compound, symmetry, case, functional, remark, theoretical smallest direct gap [eV], experiment
ordered PbS0.6Se0.4 (110), #139, d_slab = 6.0 Å, DFT-HSE06, -, 2.060, -
BeCN2, -, "(100) film, about 9 Å thick (on the ordered crystal's own axes)", DFT-HSE06, -, 5.521, -
Pb6S2SeTe3, C2/m, -, vdW-DF2, -, 0.680, -
InGa3Te2Se2, Cm, -, GW (G₀W₀@r2SCAN), -, 1.133, -
BiSbSe2Te, #11, -, HISS+SOC, -, 0.591, "BiSbSe2Te (tetradymite solid solution, R-3m): band gap = 0.3 eV (77 K, scanning tunneling spectroscopy)"
Cs2SnHgBr6, #148, -, DFT (LDA), -, 1.098, -
KICl2, P63/mmc, "(11-20) surface, 12.5 Å film", DFT (LDA), -, 1.736, -
Sr2PbSnO6, P21/c, "(010) surface, 11.8 Å film", HISS, -, 2.698, -
rock-salt SrS (001), -, d_slab = 17.9 Å, DFT (LDA), -, 2.278, "bulk SrS (NaCl type, Fm-3m): smallest direct gap = 4.83 eV (single crystal, 2 K, direct gap at X point)"
Tl3Cd2I7 (010), #55, d_slab = 14.7 Å, TASK, -, 3.389, -
Li3NbO4 (100), #139, d_slab = 10.2 Å, optB88-vdW, -, 1.599, -
MgPb2SSe2 (11-20), #156, d_slab = 4.1 Å, SCAN+rVV10, -, 2.627, -
Yb2OS2 (010), #14, d_slab = 13.4 Å, DFT-HSE06, 4f levels left out, 3.472, -
Pb4SnSe4Te, #166, -, AM05, -, 0.329, "Pb4SnSe4Te (alloy, Fm-3m): band gap = 0.14 eV (300 K, handbook value)"
ordered In0.5Ga0.5Se, #12, "2D form, number of layers: 2", r2SCAN+D4, -, 1.744, -
ordered MoSe0.5Te1.5, #8, "2D form, number of layers: 2", rSCAN, -, 0.957, -
ZrSnO4, I-4m2, "(100) surface, 4.0 Å film", HISS+SOC, -, 5.451, -
InGa3Al2P6 (100), #5, d_slab = 5.9 Å, N12-SX, -, 1.179, -
AgHg2AlS4 (100), #121, d_slab = 11.5 Å, HISS, -, 2.763, -
PtTe, -, "film, in (101) orientation,, t ≈ 14 Å, outermost Te atoms replaced with Se", DFT-HSE06, -, 1.268, -
CaAlSiN3 (100), #4, d_slab = 14.7 Å, N12-SX, -, 3.108, "bulk CaAlSiN3 (orthorhombic, Cmc21): band gap = 4.91 eV"
SrCaCr2O8, I-4m2, "(100) surface, 11.1 Å film", HSEsol, -, 4.008, -
Ga4Al2AsSb5 (100), #5, d_slab = 12.8 Å, DFT-PBEsol, -, 0.535, -
Ca2HgSn, Fm-3m, "(110) surface, 16.0 Å film", DFT-HSE06, -, 0.283, -